{"formula": "EuGe2-type BaSi₂", "case": "pressurized to 2 GPa", "xc": "revPBE", "computed band gap [eV]": 0.0, "experiment": "BaSi2 (Pnma) at ambient pressure: band gap 1.3 eV"}
{"formula": "Cd3In2Ge3C2", "sg": "P-6m2", "case": "at 3 GPa", "xc": "DFT (LDA)", "computed band gap [eV]": 0.0}
{"formula": "HfOF₂", "sg": "P4/mmm, tetragonal", "case": "pressurized to 3 GPa", "xc": "rSCAN", "computed band gap [eV]": 3.8}
{"formula": "CdI2-type SnSe₂", "case": "pressurized to 3 GPa", "xc": "rev-vdW-DF2", "computed band gap [eV]": 0.0, "experiment": "SnSe2 (1T layered hexagonal (trigonal), P-3m1) at ambient pressure: band gap 1.0 eV (optical absorption)"}